Computed values

According to PET-OMat-S (machine-learned potential), AcRbSeTe (space group R3m, no. 160) has a shear modulus (Hill average) of 14.64 GPa, a Young's modulus (Hill average) of 36.70 GPa, an elastic constant C11 of 50.23 GPa, an elastic constant C12 of 15.11 GPa, an elastic constant C13 of 14.71 GPa and an elastic constant C33 of 36.24 GPa.

According to DFT (LDA), CdPb₂SeTe₂ (space group Imm2, no. 44) has an energy of formation of -0.36 eV per atom.

At the DFT-PBEsol level, chalcopyrite AgAlS₂ (uniaxial [001] strain of +1%) shows an energy relative to the unstrained cell of 0.237 meV/atom and a uniaxial stress, positive in tension of 0.373 GPa.

According to SOGGA, akimotoite (MgO₃Si) (uniaxial [0001] strain of +4.5%) has an energy relative to the unstrained cell of 16.85 meV/atom and a uniaxial stress, positive in tension of 13.71 GPa.

According to PET-MAD-S 1.6 (machine-learned potential), Al₄As₇In₄Sb (space group R3m, no. 160) has a shear modulus (Hill average) of 30.06 GPa, a Young's modulus (Hill average) of 77.32 GPa, an elastic constant C11 of 103.7 GPa, an elastic constant C12 of 40.74 GPa, an elastic constant C13 of 33.33 GPa and an elastic constant C33 of 120.2 GPa.

At the rev-vdW-DF2 level, GeTiV (space group I4/mmm, no. 139) shows an energy of formation of -0.53 eV per atom.

According to DFT-PBEsol, K2LiScI2Br4 (space group I4/m) has a lowest optical phonon at the zone centre (negative if imaginary) of 15.04 cm⁻¹, a mean electronic relative permittivity of 3.891, a long-wavelength refractive index (mean over directions) of 1.972 and a birefringence (extraordinary less ordinary index) of 0.053.

At the r²SCAN+rVV10 level, CFeY (space group P4/nmm, no. 129) shows a volume of 14.6 Å³ per atom.

According to HSE06+D3(BJ), beta-white P (P = 0.5 GPa) has a computed band gap of 3.06 eV. In the lab, P (fibrous red phosphorus, P-1) at ambient pressure shows a band gap of 1.9 eV.

At the DFT (LDA) level, Au₃MgZr₂ (space group P4/mmm, no. 123) (remark: doubtful: it includes the strain energy of another functional's geometry) shows an energy of formation of -0.58 eV per atom.

According to revM11, Ba₄SeTe₃ (space group Cmmm, no. 65) (+0.8% biaxial strain parallel to (001)) has a computed smallest direct gap of 6.736 eV.

According to DFT-HSE06, AuN₂P (space group I4̄2d, no. 122) has a computed band gap of 1.79 eV.

According to SevenNet-l3i5 (machine-learned potential), NbNi₂Rh (space group P4/mmm, no. 123) has a bulk modulus of 229 GPa.

At the DFT-PBEsol level, Ge₃N₈Si₂Sn (space group R3̄m, no. 166) shows a transverse speed of sound in a polycrystal of 5.406 km/s and an elastic Debye temperature of 828.0 K.

At the SG4 level, pyrite-type O₂Pb (space group Pa3̄, no. 205) ([110], [001] shear strain component = +4.5%) (remark: without LO-TO splitting) shows a top optical phonon of 542 cm⁻¹. Measurements on unstrained O2Pb (P42/mnm) find a highest zone-centre phonon of 653 cm⁻¹ (Raman).

According to DFT-r2SCAN, 8H-CSi (+0.5% biaxial strain parallel to (0001)) has a computed smallest direct gap of 3.287 eV. As measured, unstrained CSi (cubic, F-43m) has a smallest direct gap of 6.0 eV (300 K).

According to optPBE-vdW, YScS3 (space group C2/m) has a hole mass (harmonic mean over directions) of 1.080 m_e, a highest zone-centre vibration of the computed cell of 329.2 cm⁻¹ and an energy of mixing from Sc2S3 and Y2S3 in the P-3m1 structure of 14.40 meV/atom.

At the DFT-r2SCAN level, CoGe₄Pd (space group R3̄m, no. 166) (-1% biaxial strain parallel to (0001)) shows a volume of 16.3 Å³ per atom.

At the rSCAN level, AlNi₂V (space group Fm3̄m, no. 225) shows a density of states within about 0.2 eV of the Fermi level of 0.819 states/eV per atom and a mean Fermi velocity of 2.493 10⁵ m/s.

At the DFT-r2SCAN level, TiGe (space group P63/mmc) (remark: without LO-TO splitting) shows a top optical phonon of 308 cm⁻¹.

According to HSE12, CdMgSe₂Te₄Zn₄ (space group C222, no. 21) has a bulk modulus of 49 GPa.

According to GLLB-SC, zincblende CdSe (uniaxial [111] strain of -2.4%) has a computed smallest direct gap of 1.288 eV. As measured, unstrained CdSe (sphalerite, F-43m) has a band gap of 1.7 eV (300 K, direct).

At the PET-OMat-S (machine-learned potential) level, B₂Ga₂Nb₃Ta (space group Cm, no. 8) shows a bulk modulus of 155 GPa.

According to r²SCAN+D3(BJ)-ATM, orthorhombic LaO₃Sc (space group Pnma, no. 62) (uniaxial [010] strain of +1.2%) has a static permittivity of 30.0. In the lab, unstrained LaO3Sc (Pnma) shows a static permittivity of 30 (298 K).

According to PET-OMat-S (machine-learned potential), AuNb₂ (space group I4/mcm, no. 140) has an elastic constant C44 of 52.86 GPa, a Poisson's ratio (Hill average) of 0.379, a longitudinal speed of sound in a polycrystal of 4.532 km/s, a transverse speed of sound in a polycrystal of 2.004 km/s and an elastic Debye temperature of 254.0 K.

According to DFT-PBEsol, Mo₃Ni (space group Pm3̄n, no. 223) has a volume of 14.1 Å³ per atom.

According to DFT-PBEsol, Ag₂Mg (space group C2/c, no. 15) has a density of states within about 0.2 eV of the Fermi level of 0.270 states/eV per atom, a Drude plasma energy (mean over directions) of 7.167 eV and a resistivity times mean free path, ρλ (mean over directions) of 11.43 10⁻¹⁶ Ω m².

According to DFT (LDA), MgRhZn (space group I4mm, no. 107) has a volume of 14.3 Å³ per atom.

At the DFT-PBEsol level, InLu₅O₁₂W (space group P1, no. 1) shows a volume of 12.6 Å³ per atom.

At the GAM level, low quartz (O₂Si) (uniaxial strain ∥ [0001]: +1.5%, transverse dimensions constant) shows an energy relative to the unstrained cell of 0.480 meV/atom and a uniaxial stress, positive in tension of 1.600 GPa.

According to vdW-DF-C09, Au₂InNi (space group P4/mmm, no. 123) has a computed band gap of 0.00 eV.

At the DFT (LDA) level, Al₃NiW₂ (space group R3̄m, no. 166) shows a density of states within about 0.2 eV of the Fermi level of 0.408 states/eV per atom.